Ni1 Zr2 (I4/mcm) by GGA-PBEsol => formation energy -0.4 eV per atom [measured: formation enthalpy = -93.61 kJ/mol (298 K, direct synthesis calorimetry)]
c-boron nitride, at 4 GPa by GW (G₀W₀@PBEsol) => calculated band gap 6.1 eV [measured: BN (zincblende, F-43m) at ambient pressure: band gap = 6.4 eV (300 K)]
zinc-blende ZnS (F-43m), +2% uniaxial strain along [110] by PBE+D3 => calculated smallest direct gap 2.333 eV [measured: unstrained ZnS (zincblende, F-43m): band gap = 3.66 eV (300 K)]
sphalerite-type cadmium(II) telluride, +1.6% uniaxial strain along [110] by GGA-PBEsol => longitudinal speed of sound in a polycrystal 3.196 km/s, transverse speed of sound in a polycrystal 1.560 km/s, elastic Debye temperature 160.4 K [measured: unstrained CdTe (F-43m): Debye temperature = 162 K; unstrained CdTe (zincblende, F-43m): longitudinal speed of sound = 3.35 km/s, transverse speed of sound = 1.7 km/s (300 K)]